| Crystal | Space group | Case | Functional | Cell volume per atom [A^3/atom] | experiment |
|---|---|---|---|---|---|
| SnNbGe<sub>2</sub> | Pmm2, no. 25 | - | DFT (PBE) | 25.2 | - |
| In<sub>3</sub>As<sub>2</sub>Sb | I-4m2, no. 119 | - | DFT (PBEsol) | 30.3 | - |
| K2CoF5 | C2/m | - | PBE+U | 15.6 | - |
| Hf2Ti3N5 | Immm | +1.5% biaxial strain in the (010) plane | DFT (PBEsol) | 10.5 | - |
| HfZrNb<sub>2</sub>N<sub>4</sub> | Pmm2, no. 25 | - | MACE-MPA-0 (machine-learned potential) | 11.3 | - |
| ilmenite-type MgGeO3 | R-3 | -0.75% uniaxial strain along [11-20] | DFT-LDA | 9.5 | unstrained MgGeO3 (R-3): volume 9.67 Å³/atom (diffraction) |
| BaCaNI | Pmm2, no. 25 | - | PET-OMat-S (machine-learned potential) | 34.6 | - |
| breithauptite (NiSb) | - | - | DFT (PBEsol) | 16.8 | volume 17.22 Å³/atom (diffraction) |
| Ga<sub>2</sub>SeS | P6<sub>3</sub>mc, no. 186 | biaxial ε<sub>∥</sub> = +0.75%, (0001) plane | MACE-MPA-0+D3(BJ) (machine-learned potential) | 23.9 | - |
| LaZn | Pm-3m | - | DFT-LDA | 24.2 | volume 26.37 Å³/atom (diffraction) |
| MnS | R-3m, no. 166 | - | SevenNet-0 (machine-learned potential) | 16.8 | MnS (F-43m): volume 21.95 Å³/atom (diffraction) |
| Ti<sub>6</sub>CN<sub>5</sub> | C2/m, no. 12 | biaxial ε<sub>∥</sub> = +2%, (100) plane | DFT (PBEsol) | 9.6 | - |
| Cd<sub>7</sub>ZnSe<sub>8</sub> | P3m1, no. 156 | - | PET-OMat-S (machine-learned potential) | 29.1 | - |
| cubic antiperovskite Ca<sub>3</sub>SnO | - | - | DFT (PBEsol) | 21.8 | volume 22.59 Å³/atom (diffraction) |
| Sr<sub>2</sub>Y<sub>2</sub>CP<sub>2</sub> | P-6m2, no. 187 | -1.5% axial strain in the [1-100] direction | PET-MAD-S 1.6 (machine-learned potential) | 27.0 | - |
| wurtzite GaAs | P6<sub>3</sub>mc, no. 186 | - | PBE+D3(BJ) | 23.2 | GaAs (F-43m): volume 22.59 Å³/atom (diffraction) |
| HfZr<sub>3</sub>O<sub>8</sub> | I-42m, no. 121 | -1% axial strain in the [110] direction | DFT (PBEsol) | 11.0 | - |
| W3MoO12 | P4 | +1% biaxial strain in the (001) plane | PET-OMAD-S (machine-learned potential) | 13.8 | - |
| W6CdSiSe6 | P-6 | - | DFT (PBE) | 20.2 | - |
| YSc3GaN5 | R3m | - | DFT (PBEsol) | 11.4 | - |
| fcc Al | - | - | DFT-LDA | 15.8 | volume 16.41 Å³/atom (diffraction) |
| Sr<sub>2</sub>Ag<sub>5</sub>Zn<sub>5</sub> | P6mm, no. 183 | biaxial ε<sub>∥</sub> = +0.5%, (0001) plane | DFT (PBE) | 20.9 | - |
| Li<sub>2</sub>InPb | Fm-3m, no. 225 | - | PET-MAD-S 1.6 (machine-learned potential) | 20.8 | - |
| AgAu<sub>2</sub>N | P4/mmm, no. 123 | - | RPBE | 21.4 | - |